Calculated properties

G₀W₀@r2SCAN gives TiO2 (Pbcn, no. 60) (start: r²SCAN) a minimum direct gap from r²SCAN-based G₀W₀ of 3.64 eV and an energy of the minimum direct gap above E_g in r²SCAN-based G₀W₀ of 0.00 eV. Experimentally, TiO2 (anatase, I41/amd) has a smallest direct gap of 3.98 eV (experiment quoted from earlier work).